DFT results

With PET-OMAD-S (machine-learned potential), we obtain for SnGe2Si2 (R3m, No. 160) (-1.2% (0001) biaxial strain) a strain energy per atom of 2.540 meV per atom and a ⟨σ_∥⟩ (tension positive) of -1.409 GPa. With GGA-PBEsol, we obtain for La2FeCoO6 (lanthanum iron cobalt oxide) (P-1, No. 2) a max. atomic spin moment m_s of 3.542 Bohr magnetons. With RPBE+D3, we obtain for zinc-blende CdS (F-43m, No. 216) a hole conductivity effective mass (directional harmonic mean) of 0.325 mₑ. Experiment gives CdS (P63mc) a hole mass of 0.8 m_e (density-of-states). With PBE+D3(BJ), we obtain for Li2ClF (P4/mmm, No. 123) (under uniaxial strain of +3% in the [100] direction, other dimensions fixed) (remark: doubtful; without LO-TO splitting) a highest phonon wavenumber at q = 0 (without LO–TO splitting) of 526 cm-1. Calculations on SnGeO4 (Cmmm) (+1% uniaxial strain along [100]) with GGA-PBE yield a lowest zone-centre optic mode frequency (negative when imaginary) of 124.3 cm-1. With MACE-MPA-0 (machine-learned potential), we obtain for Bi2FeGaO6 (bismuth iron gallium oxide) (R3, No. 146) a mean atomic volume of 12.9 Å³/atom. With PBE+D3(BJ), we obtain for Mo2V2S5Se3 (P3m1, No. 156) (ε_[1-100] = +0.8%, uniaxial) a mean atomic volume of 17.9 Å³/atom. Calculations on AlGa3O6 (aluminum gallium oxide) (R3, No. 146) (-1% (0001) biaxial strain) with HSE06@PBE yield a computed minimum direct band gap of 4.994 eV. In the lab, Al0.5Ga1.5O3 (alloy, monoclinic beta, C2/m) shows a band gap of 5.15 eV (film, XPS energy loss onset). Calculations on TaTiRu3Co3 intermetallic (P4mm, No. 99) (-3% (001) biaxial strain) with r²SCAN yield an out-of-plane strain normal to (001) of 3.713 %. With GLLB-SC, we obtain for a two-dimensional crystal of SnPtS2Se2 an electron effective mass of 0.50 mₑ. With GGA-PBE, we obtain for GaSb (gallium antimonide) a Hill shear modulus of 28.46 GPa, a Young's modulus (Voigt–Reuss–Hill average) of 70.73 GPa, a c11 of 72.83 GPa, a c12 of 32.25 GPa, a c44 of 35.70 GPa and an isotropic Poisson ratio (VRH) of 0.242. Experiment gives it a shear modulus of 34.2 GPa (isotropic average of measured elastic constants), a Young's modulus of 76 GPa (sphalerite), a C11 of 88.5 GPa (cubic, 298 K), a C12 of 40.4 GPa (ZnS type, single crystal, adiabatic), a C44 of 43.3 GPa (zincblende, single crystal) and a Poisson's ratio of 0.3 (sphalerite). Calculations on InAlAsP (R3m, No. 160) with DFT-LDA yield a mean atomic volume of 23.6 Å³/atom.